DFT results

Formula  Symmetry  Method  Average volume per atom [Å^3/atom]  measured
Sr2InSn2  P4/mnc  r2SCAN  32.3  -
AgRhCa₂N  P4/mmm, no. 123  r2SCAN  19.1  -
In₁₁Ni₄Mg₉  Cmmm, no. 65  r2SCAN  19.8  -
BaAtCl  Pnma, no. 62  r²SCAN+rVV10  35.8  -
OsBaCs₂O₆  Fm3̄m, no. 225  r2SCAN  18.3  -
NaTl2AlBr6  P-3m1  r²SCAN+rVV10  31.3  -
AlZn₃Cu₄La₂  P4̄m2, no. 115  r2SCAN  18.2  -
Ga₂RhSr₂  C2/m, no. 12  r2SCAN  25.7  -
Pd₂LaSb  R3̄m, no. 166  r2SCAN  22.4  -
ZnRh₅Y₂B₂  P4/mbm, no. 127  r2SCAN  14.1  -
Co₅Gd  P6/mmm, no. 191  r2SCAN  13.9  volume 14.12 Å³/atom (diffraction)
Ca₂Rb₃Br₃Cl₄  Immm, no. 71  r²SCAN+rVV10  34.1  -
GaYLaSi  Amm2, no. 38  r2SCAN  25.0  -
PdRh₃Fe₄  P4/mmm, no. 123  r2SCAN  13.5  -
FeIrTe4  P21/c  r2SCAN  23.2  -
Ag2Zn4Ga  C2/m  r2SCAN  16.0  -
CsPb2TiCl8  P-1  r²SCAN+U+rVV10  29.0  -
Mo₂BaH₈  Cm, no. 8  r2SCAN  10.1  -
SrMg2Ag2Ga2  R-3m  r2SCAN  22.3  -
AcCeNa₂Te₄  P2/m, no. 10  r²SCAN+rVV10  34.9  -
ZrLiKO₃  Cmcm, no. 63  r2SCAN  13.6  -
Sn₂CoSc₆  P6̄2m, no. 189  r2SCAN  21.9  -
Zn₁₆RhLa₂  R3m, no. 160  r2SCAN  16.2  -
AlPd₅Ta  P4/mmm, no. 123  r2SCAN  15.5  -